Calculated properties

Na2KCrF6 (Fm-3m) was studied in DFT-PBEsol, where its density equals 2.608 g/cm³, its mean distance to the nearest neighbour equals 2.180 Å, its lattice constant a equals 8.615 Å and its mean distance from the Cr site to its 6 nearest neighbours equals 1.896 Å.

In experiments on unstrained MgO (Fm-3m), the volume is 9.34 Å³/atom (diffraction). Within r²SCAN+D3(BJ), wurtzite magnesia ((10-10)-plane biaxial strain: +1%) is found to have a volume of 11.7 Å³/atom.

MgPb2O3 (P4mm) was studied in DFT-r2SCAN, where its calculated band gap equals 2.17 eV.

A 2D sheet of platinum diselenide (uniaxially strained in-plane by +0.5%, normal to a shortest lattice vector) was studied in DFT-PBEsol (remark: doubtful), where its hole mass (harmonic mean over directions) equals 3.402 m_e.

Within MACE-MPA-0 (machine-learned potential), aluminum diboride (P6/mmm) ((0001)-plane biaxial strain: -4.5%, cell clamped out of plane) is found to have a lowest optical phonon at the zone centre (negative if imaginary) of 259.9 cm⁻¹.

Within PET-OMAD-S+D3(BJ) (machine-learned potential), CdZnSSe (P3m1) is found to have a lowest optical phonon at the zone centre (negative if imaginary) of 42.67 cm⁻¹.

Ag2NiSn (F-43m) was studied in DFT-PBEsol, where its lattice constant a equals 6.367 Å, its density equals 10.12 g/cm³ and its mean distance to the nearest neighbour equals 2.757 Å.

BC2N (P2221) ((010)-plane biaxial strain: -2.4%, cell clamped out of plane) was studied in DFT-PBE, where its lowest optical phonon at the zone centre (negative if imaginary) equals 699.8 cm⁻¹ and its mean electronic relative permittivity equals 5.574.